Computed values

Compound	Symmetry	Case	Theory	Result	measured
ThSnI6	P-31c, No. 163	-	r2SCAN+rVV10	ΔEf -1.03 eV per atom	-
vacancy-ordered double perovskite cesium zirconium chloride	-	-	DFT-HSE06	calculated Eg (direct) 5.02 eV	Cs2ZrCl6 (Fm-3m): optical gap 4.77 eV (nanostructure, UV-visible absorption onset)
LaAuSn	F-43m, No. 216	spin-unpolarized	DFT-r2SCAN	volume 28.2 Å³ per atom	-
Fe7P	Im-3m, No. 229	-	DFT-r2SCAN	ρ 7.52 g/cc; decomposition energy ΔEd (compound minus competing phases) 40 meV atom⁻¹; E_coh 4.60 eV per atom; D(EF) 0.46 per eV per atom	-
WXe2Cl6	Fm-3m, No. 225	-	DFT-HSE06	calculated Eg (direct) 2.78 eV	-
MgNiCo3O8	R3m, No. 160	-	r2SCAN+U	ρ 4.88 g/cc; decomposition energy ΔEd (compound minus competing phases) 101 meV atom⁻¹	-
BaIrGe3	I4mm, No. 107	-	DFT-PBE	magnetization M 0.00 μB/atom	-
YPO4·H2O	P32, No. 145	-	r2SCAN+rVV10	ρ 3.83 g/cc; decomposition energy ΔEd (compound minus competing phases) 27 meV atom⁻¹; E_coh 5.54 eV per atom	-